DFT results

Within HSE06, AgAlSeS (I2₁2₁2₁, #24) is found to have a calculated E_gap of 2.7 eV.
CoNi3 (I4/mmm) was studied in PBEsol+DMFT, where its largest persistent d-electron local moment in the paramagnet equals 1.311 Bohr magnetons, its highest instantaneous on-site magnetic moment of the d electrons equals 1.762 Bohr magnetons and its quasiparticle mass enhancement 1/Z equals 2.689.
Nb₂Ta (C2/m, #12) (+1% uniaxial strain parallel to [100]) was studied in r²SCAN, where its wavenumber of the lowest-lying optical phonon at the Brillouin zone centre (negative if imaginary) equals 146.1 1/cm.
CaF₂ (Fm3̄m, #225) (shear strain of +1.12% between the [001] and [110] directions) was studied in r²SCAN, where its mean distance to the closest neighbouring atom equals 2.346 Å, its shortest F nearest-neighbour distance equals 2.346 Å and its distance from fluorine to the furthest atom in its first coordination sphere equals 2.364 Å.
Within LDA, Ni₃Pd (Fmmm, #69) is found to have a net magnetization of 0.6 Bohr magnetons per atom. In experiments on Ni0.75Pd0.25 (alloy, Fm-3m), the saturation moment per atom is 0.59 μB.
TaZrC₂ (Pmmn, #59) (at the lattice parameters of TaNbC₂) was studied in r²SCAN, where its mean distance to the closest neighbouring atom equals 2.205 Å and its average of the 6 shortest interatomic distances from the Zr site equals 2.268 Å.
Within r²SCAN, Zr₂Se (P4/nmm, #129) is found to have a calculated E_gap of 0.0 eV.
Within SG4, beta-RbCuC₂ is found to have a formation enthalpy of 0.4 eV per atom.
SrSnO₃ (R3̄, #148) was studied in PBEsol (remark: without LO-TO splitting), where its highest phonon wavenumber at q = 0 (without LO–TO splitting) equals 595 1/cm.
Pb₆CdSe₇ (I4/mmm, #139) was studied in optB88-vdW, where its formation enthalpy equals -0.6 eV per atom.
Within r²SCAN, VW (P2₁/m, #11) is found to have a shortest interatomic distance involving W of 2.593 Å.
Within rMS-RPBEl, LiCuGa₂Se₂S₂ (C2, #5) (remark: doubtful: it includes the strain energy of another functional's geometry) is found to have an energy relative to the composition-weighted average of LiCuGa₂Se₄ and LiCuGa₂S₄ in their I4̄ forms of 6.683 meV/atom.